Simulation summary

optB86b-vdW run on tetragonal lanthanum oxide iodide (LaOI) in P4/nmm, no. 129, isolated sheet, 2-layer finished: computed minimum direct band gap = 3.279 eV; vs lab value: bulk LaOI (P4/nmm): band gap = 4.82 eV (powder, diffuse reflectance)
DFT-PBEsol run on rhombohedral LuSF in R-3m, no. 166, zirconium replacing lutetium (Zr_Lu) (next to 6 S), 25% Zr doping (remark: doubtful) finished: M_tot per cell = 0.265 μ_B, highest spin magnetic moment among all atomic sites = 0.146 μ_B
HSEsol run on tetragonal ordered Zr0.5Ti0.5O2 in I-4m2, no. 119, (100) facet, 5.8 Å slab finished: computed minimum direct band gap = 4.378 eV; vs lab value: bulk Zr0.5Ti0.5O2 (alloy, Pbcn): band gap = 3.65 eV (diffuse reflectance at room temperature)
rev-vdW-DF2 run on rhombohedral yttrium monochloride (YCl) in R-3m, no. 166 finished: electronic DOS in a window of about ±0.2 eV centered on the Fermi energy = 1.650 states/eV per atom, mean carrier speed at the Fermi energy = 0.859 10⁵ m/s